Within r2SCAN, the (001) surface of K2NaAlO3 (C2/m) is found to have a surface energy γ of 0.52 J m-2. Within r2SCAN, Fe5Ni7 (C2/m) is found to have an incompressibility of 195 GPa. Within r2SCAN, tetragonal CuBe₂GaSe₄ (I4̄) is found to have a formation energy of -0.74 eV atom⁻¹. ScSbS4 (P-1) was studied in r2SCAN+rVV10, where its crystal density equals 3.39 g cm⁻³, its energy relative to the most stable decomposition products equals 168 meV per atom and its cohesive energy equals 4.11 eV atom⁻¹. tetragonal Al₂AsP (I4̄2d) was studied in HSE06, where its calculated smallest direct gap equals 2.14 eV. triclinic barium metasilicate (P1̄) was studied in r2SCAN, where its formation energy equals -3.21 eV atom⁻¹. In the lab, BaSiO3 (P212121) shows a formation enthalpy of -3.371 eV/atom (298 K). Within r2SCAN, Tm5TaN6 (C2/m) is found to have a G-modulus of 162 GPa and a modulus of elasticity of 387 GPa. BaCaFe4O7 (Cc) was studied in the RPA on the spins' coupling (on r2SCAN+U's orbitals), where its energy of antiparallel relative to parallel spins in the random phase approximation equals -133 meV per magnetic atom. monoclinic CaNiSi₂O₆ (C2/c) was studied in r2SCAN+U, where its incompressibility equals 125 GPa. Measurements on it find a bulk modulus of 124 GPa (single crystal, single-crystal X-ray P-V data to 7.76 GPa). Within a Pourbaix diagram (r2SCAN, with tabulated energies of ions and oxides), trigonal La₃Ga₃Al₂SnO₁₄ (P321) (pH: 7) is found to have a Pourbaix decomposition energy at pH 7 and 1.23 V of 0.08 eV atom⁻¹, a dissolved plus gaseous atom fraction on an O- and H-free basis (pH = 7, E = 1.23 V) of 33 % and a volume ratio of oxygen-containing solid products to the parent phase at pH 7 and 1.23 V of 0.7. Within HSE06+D3, C13H7NF4 (P-1) is found to have a formation energy of -0.29 eV atom⁻¹. trigonal Ca₂H₃Br (P3̄m1) was studied in r2SCAN, where its volume equals 15.0 Å^3/atom. triclinic copper(II) chromate (P1̄) was studied in r2SCAN+U, where its volume equals 12.5 Å^3/atom. Within r2SCAN+rVV10, alpha-cadmium diphosphide is found to have a volume of 23.1 Å^3/atom. In the lab, it shows a volume of 23.07 Å³/atom (diffraction). The (211) surface plane of cubic antiperovskite Ca₃SbN was studied in r2SCAN+rVV10, where its surface energy γ equals 1.21 J m-2. Within r2SCAN, antifluorite Rb2Te (Fm-3m) is found to have a magnetic moment of 0.00 Bohr magnetons per atom.